| formula | space group | method | lattice parameter a [Å] | lattice parameter b [Å] | length of lattice vector c [Å] | conventional unit-cell parameter β [deg] | lab value |
|---|---|---|---|---|---|---|---|
| CoNa4O3 | Cc | PBE+U | 11.11 | 5.787 | 8.216 | 113.8 | a = 10.993, b = 5.749, c = 8.13 Å (diffraction, on the paper's own axes) |